Within DFT-HSE06, germanium selenide (GeSe) (P2₁/m) is found to have a theoretical minimum vertical gap between the valence and conduction bands of 0.60 eV and a theoretical band gap with SOC of 0.50 eV. When GeSe (Pnma) is measured, the smallest direct gap is 1.15 eV (single crystal, room-temperature absorption). When GeSe (orthorhombic, Pnma) is measured, the band gap is 1.16 eV.
Within r2SCAN+U, nickel dichromate (NiCr₂O₇) (P6₃/m) is found to have an average volume per atom of 15.6 Å³ per atom.
LiNbO3-type zinc metagermanate (R3c) (carriers: electrons) was studied in full matrix elements in PBEsol, on HSE06's bands, where its mobility of electrons from a full-matrix-element calculation equals 280 cm²/(V s).
rhombohedral potassium niobate (R3m) was studied in DFT-r2SCAN, where its shear modulus μ equals 40 GPa and its modulus of elasticity equals 109 GPa.
Within r2SCAN+rVV10, TiSrTl₂S₄ (I-42m) is found to have a theoretical VBM–CBM gap of 2.01 eV.
Within DFT-r2SCAN, Al₄Cu (I4/mmm) is found to have a bulk modulus K of 105 GPa.
Within Boltzmann equation in PET-MAD, on a structure that the potential relaxed and DFT didn't, lanthanum arsenate (LaAsO₄) (I4₁/amd) (temperature: 300) is found to have a wave-like tunneling fraction of κ_L at room temperature from the Boltzmann transport equation with a machine learning potential of 3.83 %, a four-phonon scattering fraction for heat-carrying phonons at room temperature (BTE, MLIP) of 6.2 %, a phonon MFP at 50% of cumulative κ_L at room temperature from the Boltzmann transport equation with an MLIP of 32.4 nm, a lattice contribution to the a-axis thermal conductivity at room temperature (MLFF + BTE) of 7.18 W/(m K), a bb component of the lattice thermal conductivity tensor at room temperature (BTE with MLIP force constants) of 7.18 W/(m K) and a κ_ph ∥ c (300 K, BTE, ML potential) of 11.59 W/(m K).
Within DFT-r2SCAN, Ag₂CuGe₂Si₃P₆ (I-42m) is found to have a shear modulus μ of 45 GPa and a modulus of elasticity of 114 GPa.
Within DFT-r2SCAN, LiYF4 (P4/nbm) is found to have a shear modulus μ of 28 GPa and a modulus of elasticity of 76 GPa. Experimentally, LiYF4 (I41/a) has a shear modulus of 32 GPa and a Young's modulus of 75 GPa.
Within DFT-HSE06, SrZrN2 (R-3m) is found to have an E_form of -1.40 eV/atom.
Within Eliashberg theory (on r2SCAN's linear response, with PBEsol's spin-orbit correction), Bi₃Pd (Im-3) (spin-orbit: if heavy) is found to have a clean-limit coherence length (r2SCAN, with any SOC correction) of 81 nm and a product λ⟨ω²⟩ of EPC constant and mean square phonon frequency in r2SCAN, with any SOC correction of 64 meV².
Within anisotropic Eliashberg theory in r2SCAN, scandium nickel borocarbide (ScNi₂B₂C) (I4/mmm) (spin-orbit: if heavy) is found to have an anisotropic Eliashberg T_c (r2SCAN, with any spin-orbit correction) of 24.2 K.
Al₃CoO₆ (R3) was studied in G0W0 from r2SCAN, where its theoretical minimum direct gap minus fundamental gap from G0W0, excluding exciton binding equals 0.01 eV.
SnZnCaP₂ (P6₃mc) was studied in DFT-HSE06, where its theoretical minimum vertical gap between the valence and conduction bands equals 1.14 eV.
Cr₂Al₃Y₃O₁₂ (Ia-3d) was studied in DFT-r2SCAN, where its energy released on reaction with ice equals 0.12 eV per molecule and its first-step mass uptake from ice equals 2.8 %.
CuMn (P4/nmm) was studied in DFT-r2SCAN, where its shear modulus μ equals 49 GPa and its modulus of elasticity equals 130 GPa.